| compound | symmetry | case | experiment | theory | remark | result |
|---|---|---|---|---|---|---|
| cubic lithium hafnium rhodium silicide (LiHfRhSi) | F-43m | - | - | PBEsol | without LO-TO splitting | highest phonon wavenumber at q = 0 (without LO–TO splitting) 433 cm^-1 |
| orthorhombic RbO$_2$Cl | Cmcm | -0.5% biaxial strain in the (001) plane | - | N12-SX | - | calculated lowest direct bandgap 4.855 eV |
| tetragonal GeSbO$_2$I | I4mm | - | - | revTPSS | - | calculated lowest direct bandgap 2.054 eV |
| rhombohedral copper platinum fluoride (CuPtF$_6$) | R-3 | +2% uniaxial strain along [0001] | - | MS1 | - | electronic DOS in a window of about ±0.2 eV centered on the Fermi energy 0.614 states/eV per atom; spin polarisation of the electronic states near the Fermi level -100 %; max. atomic spin moment m$_s$ 0.808 μB |
| SnGe4C | P3m1 | - | - | PET-OMAD-S (machine-learned potential) | - | lowest optical-branch frequency at the BZ center (negative for an imaginary mode) 44.61 cm^-1 |
| Mg2Cd2ZnTe5 | Imm2 | - | - | PET-MAD-S 1.6 (machine-learned potential) | - | mean atomic volume 33 Å^3/atom |
| cubic Zr-V-W compound ZrVW$_4$ | F-43m | - | - | r²SCAN | - | ρ$_{calc}$ 13.89 g/cm³; mean nearest-neighbour distance 2.796 Å; length of lattice vector a 7.486 Å; average nearest-neighbor distance at the 16-coordinate V site 3.138 Å |
| CsCl-type CuPd | - | - | - | PBEsol | - | highest zone-center phonon frequency of the computed cell 225.2 cm^-1; Voigt-Reuss-Hill Poisson ratio ν$_{VRH}$ 0.369 |
| kotulskite (PdTe) | P6$_3$/mmc | -1.2% uniaxial strain along [1-100] | - | HSE06 | - | lowest optical-branch frequency at the BZ center (negative for an imaginary mode) 75.93 cm^-1 |
| orthorhombic potassium palladium selenide (K$_2$Pd$_3$Se$_4$) | Fmmm | - | - | PBEsol | - | mean atomic volume 25 Å^3/atom |
| tetragonal tungsten aluminum carbide (W$_8$AlC$_3$) | P422 | - | - | HSE06 | - | incompressibility 323 GPa |
| cristobalite-type BPO$_4$ | - | - | a = 4.34, c = 6.65 Å (tetragonal, ordered low-cristobalite superstructure, 293 K, powder X-ray diffraction with LaB6 standard), density 2.807 g/cm³ (tetragonal, X-ray density, hydrothermally grown) | r²SCAN | - | length of lattice vector a 4.355 Å; lattice parameter c 6.662 Å; ρ$_{calc}$ 2.781 g/cm³; mean nearest-neighbour distance 1.474 Å; distance from oxygen to the closest atom in its first coordination shell 1.464 Å; largest O–ligand distance in the first coordination shell 1.527 Å |
| rhombohedral cadmium scandium bismuth oxide (Cd$_2$ScBiO$_6$) | R3 | - | - | MACE-MPA-0 (machine-learned potential) | without LO-TO splitting | highest phonon wavenumber at q = 0 (without LO–TO splitting) 619 cm^-1 |
| trigonal indium aluminum nitride (InAlN$_2$) | P3m1 | -0.5% biaxial strain in the (11-20) plane | Al0.5In0.5N (alloy, wurtzite, P63mc): optical gap 2.56 eV (film, sputtered on sapphire, degenerate n-type 10^20-10^21 cm-3, Burstein-Moss shifted) | evGW0@r2SCAN | - | calculated energy gap 2.2 eV |
| cotunnite-type MgH$_2$ | - | - | - | PBEsol | - | Debye temperature (elastic) 711.0 K |
| monoclinic zirconium titanium telluride (ZrTiTe$_4$) | P2/m | +3.6% shear strain between [010] and [100] | - | r2SCAN+D3(BJ) | doubtful | electronic DOS in a window of about ±0.2 eV centered on the Fermi energy 0.304 states/eV per atom |
| BN | P-6m2 | at 3 GPa | BN (P-6m2) at ambient pressure: optical gap 6.04 eV (deep-UV cryogenic micro-photoluminescence of the exciton) | HSE12 | - | calculated energy gap 6.0 eV |
| cubic Ta-Rh-Ni compound TaRhNi$_4$ | F-43m | -1.5% biaxial strain in the (001) plane | - | SevenNet-0 (machine-learned potential) | without LO-TO splitting | highest phonon wavenumber at q = 0 (without LO–TO splitting) 412 cm^-1 |
| V5Mo2 | I4/mmm | at 10 GPa | - | PET-OMAD-S (machine-learned potential) | without LO-TO splitting | highest phonon wavenumber at q = 0 (without LO–TO splitting) 305 cm^-1 |
| monoclinic Tl$_3$In$_2$Cl$_2$Br$_3$ | Cm | -1.2% biaxial strain in the (001) plane | - | PBEsol | - | mean atomic volume 33 Å^3/atom |
| ZrVAg | P4/nmm | - | - | r2SCAN-L | - | calculated energy gap 0.0 eV |
| orthorhombic CsKTlTaSe$_4$ | I222 | - | - | PBEsol | - | ⟨ε$_∞$⟩ 5.287; directionally averaged long-wavelength refractive index 2.299 |
| trigonal Zr$_2$SnS$_5$Se | P3m1 | at 2 GPa | - | PET-OMAD-S+D3(BJ) (machine-learned potential) | - | lowest optical-branch frequency at the BZ center (negative for an imaginary mode) 38.90 cm^-1 |
| K2GeMoN4 | I-4 | - | - | r2SCAN+rVV10 | - | ΔE$_f$ -0.5 eV atom⁻¹ |